Simulation summary

compound, symmetry, system, measured, functional, volume per atom [A^3/atom]
Ta2O5, Pmmn, -, Ta2O5 (Pmmm): volume 12.73 Å³/atom (diffraction), SevenNet-l3i5+D3(BJ) (machine-learned potential), 14.0
MgNiH2, P4/mmm, (001) plane strained biaxially by +2%, -, GGA-PBE, 9.0
ZrRuN2, R-3m, +1.5% uniaxial deformation along [11-20], -, GGA-PBEsol, 10.4
PdNiGeSi, Pmc21, +2% biaxial strain in the (001) plane, -, GGA-PBE, 14.7
Na2Li2AsBr, R3m, -, -, DFT-LDA, 23.9
Ag5CuSn2, Pm, +0.5% uniaxial deformation along [001], -, GGA-PBEsol, 17.5
ZrSiO4, Cmmm, -, ZrSiO4 (I41/amd): volume 10.94 Å³/atom (diffraction), MACE-MPA-0 (machine-learned potential), 10.6
TiNb3O8, P2/m, -, -, rVV10, 11.8
SiO2, I41/amd, -0.8% uniaxial strain along [100], unstrained SiO2 (P3221): volume 13.03 Å³/atom (diffraction), BKS (force field), 8.2
FeMn3O7, R-3, -, -, PBE+U, 11.6
YAlBN3, P3m1, -, -, GGA-PBEsol, 11.1
ordered Ga0.25Al0.75N, Cm, (001) plane strained biaxially by +0.5%, -, PET-MAD-S 1.6 (machine-learned potential), 10.7